Calculated properties

- CaBe2Ge2-type As2Pt2Sr, uniaxial strain ε = -1.5% along [100]: PET-MAD-S 1.6 (machine-learned potential) mean atomic volume 19.9 Å³ per atom
- hexagonal GePdW (space group P-62m, #189): DFT (PBE) mean atomic volume 15.4 Å³ per atom
- Ba3Sc2O5F2 (space group I4/mmm): DFT-LDA mean atomic volume 15.1 Å³ per atom
- SiC (space group Pmma): DFT (PBEsol) mean atomic volume 10.6 Å³ per atom [experiment: SiC (24-layer polytype, R3m): volume = 10.37 Å³/atom (diffraction)]
- orthorhombic Mg3Se4Zn (space group Cmmm, #65): PBE+D3 mean atomic volume 20.0 Å³ per atom
- LaYAl2O6 (space group I-42m), +1% biaxial strain in the (100) plane: PET-OMAD-S (machine-learned potential) mean atomic volume 10.7 Å³ per atom
- monoclinic HfO4V (space group P21/c, #14), uniaxial strain ε = -0.8% along [010]: MACE-MPA-0 (machine-learned potential) mean atomic volume 11.5 Å³ per atom
- epsilon-Ag2V4O11 (space group C2/m), -1.5% uniaxial strain along [001]: MACE-MPA-0 (machine-learned potential) mean atomic volume 12.9 Å³ per atom [experiment: unstrained Ag2V4O11 (C2/m): volume = 12.13 Å³/atom (diffraction)]
- trigonal CNNbW (space group P3m1, #156): DFT (PBEsol) mean atomic volume 10.5 Å³ per atom
- tetragonal Ag3Pd (space group I4/mmm, #139), uniaxial strain ε = -1.5% along [001]: DFT (PBE) mean atomic volume 17.1 Å³ per atom
- hexagonal Cu5Sn3 (space group P-6m2, #187): SevenNet-0 (machine-learned potential) mean atomic volume 17.1 Å³ per atom
- CuGaAsCl (space group I212121): DFT (PBE) mean atomic volume 23.4 Å³ per atom
- Au9Ag2CuIn3 (space group P3m1), at 8 GPa: DFT (PBE) mean atomic volume 19.3 Å³ per atom
- tetragonal CoCuLaSi2 (space group I-4m2, #119): PET-OMat-S (machine-learned potential) mean atomic volume 16.6 Å³ per atom
- cubic ZrO2 (space group Fm-3m): r²SCAN+rVV10 mean atomic volume 10.9 Å³ per atom [experiment: volume = 10.99 Å³/atom (diffraction)]
- rhombohedral BiInSb2Te6 (space group R3m, #160): DFT-LDA mean atomic volume 31.3 Å³ per atom
- cubic HfPb (space group Pm-3m, #221): DFT (PBE) mean atomic volume 23.8 Å³ per atom
- monoclinic C4Ta3Zr (space group C2/m, #12), biaxial ε_∥ = -0.5%, (001) plane: r2SCAN meta-GGA mean atomic volume 11.5 Å³ per atom
- trigonal GaIn2NSb2 (space group P3m1, #156): DFT (PBE) mean atomic volume 27.3 Å³ per atom
- brookite TiO2 (space group Pbca), -0.5% biaxial strain in the (001) plane: GFN1-xTB (tight binding) mean atomic volume 9.5 Å³ per atom [experiment: unstrained TiO2 (Pbca): volume = 10.72 Å³/atom (diffraction)]
- orthorhombic AsB4NP2 (space group Amm2, #38): DFT (PBE) mean atomic volume 10.9 Å³ per atom
- hexagonal PRuSc (space group P-62m, #189): DFT (PBEsol) mean atomic volume 14.6 Å³ per atom
- rhombohedral C2HfTi (space group R-3m, #166): PET-OMat-S (machine-learned potential) mean atomic volume 11.4 Å³ per atom
- orthorhombic magnesium germanium nitride (space group Pna21, #33), uniaxial strain ε = +0.75% along [001]: DFT (PBEsol) mean atomic volume 11.8 Å³ per atom